Computed values

AlInPSb in R3m, substitutional sulfur on the phosphorus site, 25% S by PBE → unit-cell parameter a 4.359 Å, c 20.97 Å, average distance from the dopant site to its 4 nearest neighbors 2.643 Å, volumetric strain based on volume per atom 2.037 %
Cd2BaCTe in P3m1, substitutional iodine on the tellurium site, 1 in 6 by PBE → unit-cell parameter a 4.387 Å, c 8.138 Å, average distance from the dopant site to its 7 nearest neighbors 3.467 Å, volumetric strain based on volume per atom 1.891 %
IrCuAl4 in R-3m, Pt substituting for Ir, 1 in 4 by PBE → unit-cell parameter a 4.141 Å, c 20.32 Å, average distance from the dopant site to its 8 nearest neighbors 2.570 Å, volumetric strain based on volume per atom 0.294 %
FeNaO2 in C2/m by PBE → unit-cell parameter a 5.374 Å, cell length b 3.013 Å, c 5.664 Å
Al3Mg in Cmmm, substitutional lead on the aluminum site (next to 8 Al and 4 Mg), 1 in 24 by PBEsol → unit-cell parameter a 5.909 Å, cell length b 8.228 Å, c 2.955 Å, average distance from the dopant site to its 12 nearest neighbors 3.033 Å, volumetric strain based on volume per atom 2.569 %
bismoclite (BiOCl) by PBE+D3(BJ) → unit-cell parameter a 3.906 Å, c 7.323 Å, theoretical density 7.742 g cm⁻³, average nearest-neighbour interatomic distance 2.574 Å, average layer-to-layer distance 7.323 Å; vs measured: a = 3.89, c = 7.37 Å (bismoclite), density 7.72 g/cm³ (288 K)
Pt2TiZrTe8 in P2/m by r²SCAN+D3(BJ) → unit-cell parameter a 6.870 Å, cell length b 3.963 Å, c 11.99 Å, cell angle beta (conventional cell) 90.05 °
polar orthorhombic ZrO2 by PBE → unit-cell parameter a 5.324 Å, cell length b 5.102 Å, c 5.130 Å, theoretical density 5.874 g cm⁻³, average nearest-neighbour interatomic distance 2.077 Å, shortest interatomic distance 2.047 Å; vs measured: a = 5.26, b = 5.068, c = 5.077 Å (diffraction, on the paper's own axes); ZrO2 (monoclinic, P21/c): density 5.65 g/cm³
KNaTa2O6 in P4/mmm, W substituting for Ta, 1 in 6 by PBE → unit-cell parameter a 3.995 Å, c 7.982 Å, average distance from the dopant site to its 6 nearest neighbors 1.960 Å, volumetric strain based on volume per atom -0.786 %
TiSnS4 in P3m1 by PBE+D3(BJ) → unit-cell parameter a 3.534 Å, c 11.46 Å
C15 TaCo2 in Fd-3m, Fe substituting for Co, 1 in 16 by PBE → unit-cell parameter a 6.726 Å, average distance from the dopant site to its 6 nearest neighbors 2.362 Å, volumetric strain based on volume per atom 0.271 %
WTaS4 in P-6m2 by rev-vdW-DF2 → unit-cell parameter a 3.245 Å, c 12.27 Å
PtFe2Mn in Pmm2 by PBE → unit-cell parameter a 3.100 Å, cell length b 4.158 Å, c 8.335 Å
Ge3Si3N8 in R3, C substituting for N (next to 1 Ge and 2 Si), 12.5% C by PBEsol → unit-cell parameter a 9.447 Å, c 5.841 Å, average distance from the dopant site to its 3 nearest neighbors 1.857 Å, volumetric strain based on volume per atom 2.142 %
LiZnPS4 in I-4 by PBEsol → unit-cell parameter a 5.721 Å, c 8.881 Å; vs measured: a = 5.738, c = 8.914 Å (diffraction)
ordered GaP0.25As0.75 in R3m, substitutional tellurium on the arsenic site (site 1 of 3), 16.7% Te by PBEsol → unit-cell parameter a 3.983 Å, c 40.10 Å, average distance from the dopant site to its 4 nearest neighbors 2.709 Å, volumetric strain based on volume per atom 4.328 %
ZnTe in P6422, As substituting for Te, 8.33% As by r2SCAN → unit-cell parameter a 4.280 Å, c 9.556 Å, average distance from the dopant site to its 4 nearest neighbors 2.446 Å, volumetric strain based on volume per atom -2.125 %
ordered Mg0.4Zn0.6O in C2/m, substitutional chlorine on the oxygen site (site 1 of 3), 1 in 15 by PBE → unit-cell parameter a 9.854 Å, cell length b 4.345 Å, c 6.987 Å, average distance from the dopant site to its 6 nearest neighbors 2.442 Å, volumetric strain based on volume per atom 6.581 %
HfSe2, substitutional iodine on the selenium site in a sheet, under -0.8% of biaxial strain in its plane, 1 in 24 by PBEsol → unit-cell parameter a 3.678 Å, thickness d from the bottommost to the topmost atom 3.522 Å, average distance from the dopant site to its 3 nearest neighbors 2.980 Å, relative change in area per atom 0.000 %
InGa3N4 in P3m1, P substituting for N (site 1 of 4), 1 in 16 by PBEsol → unit-cell parameter a 3.293 Å, c 10.90 Å, average distance from the dopant site to its 4 nearest neighbors 2.295 Å, volumetric strain based on volume per atom 3.714 %
delta-MoN in P6_3mc, substitutional tungsten on the molybdenum site (site 2 of 2), 1 in 16 by PBEsol → unit-cell parameter a 5.683 Å, c 5.626 Å, average distance from the dopant site to its 6 nearest neighbors 2.149 Å, volumetric strain based on volume per atom 0.075 %
Al4GaInP4As2 in C2, substitutional germanium on the arsenic site, 1 in 6 by r2SCAN → unit-cell parameter a 5.595 Å, cell length b 16.94 Å, c 5.597 Å, average distance from the dopant site to its 4 nearest neighbors 2.481 Å, volumetric strain based on volume per atom 0.242 %
ordered Ge0.5Sn0.5O2 in Cmmm by PBEsol → unit-cell parameter a 6.449 Å, cell length b 6.561 Å, c 3.061 Å
ε-FeSi in P2_13 by r2SCAN → unit-cell parameter a 4.405 Å; vs measured: a = 4.486 Å (B20 cubic chiral, single crystal, 300 K, single-crystal X-ray diffraction)